When SmLa (P4/mmm) is calculated with PET-OMat-S (machine-learned potential), the E_f is 0.0 eV atom⁻¹. When wurtzite InN (P63mc) is calculated with PET-OMAD-S+D3(BJ) (machine-learned potential) (remark: without LO-TO splitting), the highest-frequency Γ mode without LO–TO splitting is 571 cm-1. Measurements on InN (F-43m) find a highest zone-centre phonon of 457 cm⁻¹ (film, Raman scattering). When LuFe2O4 (R-3m) (no spin) is calculated with r2SCAN meta-GGA, the DOS within ~0.2 eV of E_F is 0.588 states/eV per atom. When an atomically thin sheet of ScSbS3 is calculated with DFT (PBE), the electron affinity (EA) is 4.3 eV. When Ni8HoGe3 (No. 15) is calculated with DFT (PBE), the average volume per atom is 13 Å³ per atom. We ran HSE06@PBE on vacancy-ordered double perovskite cesium hexachloroplatinate(IV) (No. 225) (+1% strain along the [111] axis, no transverse cell relaxation) and found that its calculated band gap E_g is 3.4 eV. In experiments on unstrained Cs2PtCl6 (Fm-3m), the optical gap is 2.16 eV (powder). When Zn4CdMgO6 (No. 10) (+0.8% equibiaxial strain in (001)) is calculated with DFT (PBE), the average volume per atom is 11 Å³ per atom. We ran DFT (PBE) on Nb2ZrPb3O9 (No. 35) and found that its E_f is -2.1 eV atom⁻¹. We ran DFT (PBEsol) on Nd2CuO4 (Fmmm) and found that its average volume per atom is 12 Å³ per atom. Measurements on Nd2CuO4 (I4/mmm) find a volume of 13.53 Å³/atom (diffraction). When BiSb3Se4Te2 (Pm) (+3% biaxial strain in the (001) plane) is calculated with PBE+D3 (remark: doubtful: the gap is so narrow that the bands may be inverted), the electron effective mass is 0.12 mₑ. We ran PET-OMAD-S (machine-learned potential) on ordered Ta0.25Nb0.75N (No. 187) (uniaxial strain ε = -0.75% along [0001]) and found that its average volume per atom is 11 Å³ per atom. We ran DFT (PBEsol) on SnCaGe2 (No. 123) and found that its average volume per atom is 22 Å³ per atom. We ran r2SCAN+rVV10 on Sn4NiCo (No. 166) and found that its DOS within ~0.2 eV of E_F is 0.302 states/eV per atom. We ran SevenNet-0 (machine-learned potential) on Ti2Ru4IrAl3 (P4mm) and found that its E_f is -0.8 eV atom⁻¹. When Tl2Te5 (No. 87) is calculated with MACE-MPA-0 (machine-learned potential) (remark: without LO-TO splitting), the highest-frequency Γ mode without LO–TO splitting is 135 cm-1. When Ga2SrP2 (No. 194) is calculated with r2SCAN meta-GGA, the calculated minimum vertical band gap is 0.840 eV. We ran DFT (PBEsol) on TaHf2TiO8 (No. 3) (remark: doubtful: the average over energy may be far from the value at the Fermi level itself, and can even change the other way) and found that its DOS within ~0.4 eV of E_F is 0.312 states/eV per atom and its spin polarisation in the vicinity of the Fermi level is 72.55 %. We ran MACE-MPA-0 (machine-learned potential) on Rh2O3(II)-type gallium sesquioxide and found that its average volume per atom is 10 Å³ per atom. In experiments on Ga2O3 (C2/m), the volume is 10.44 Å³/atom (273 K, diffraction). When CuGaO2 (P3m1) is calculated with RPBE, the magnetic moment per atom is 0.0 μB per atom. When VTa6SiC4 (No. 187) is calculated with DFT-LDA, the DOS within ~0.4 eV of E_F is 0.617 states/eV per atom, the spin polarisation in the vicinity of the Fermi level is 1.96 % and the largest on-site spin moment is 0.843 μ_B. When Hf3Co3Ge2Si (P-62m) is calculated with DFT-LDA (remark: doubtful), the largest on-site spin moment is 0.000 μ_B. We ran GFN1-xTB (tight binding) on ReMoNb2S8 (No. 25) (uniaxial strain ε = -1.6% along [100]) and found that its average volume per atom is 16 Å³ per atom. When LiNbO3 (lithium metaniobate) (No. 12) is calculated with MACE-MPA-0 (machine-learned potential), the average volume per atom is 13 Å³ per atom. In the lab, LiNbO3 (R3c) shows a volume of 10.62 Å³/atom (293 K, diffraction). When L10-ordered GaMn (+0.5% equibiaxial strain in (001)) is calculated with LAK, the magnetic moment per atom is 1.4 μB per atom.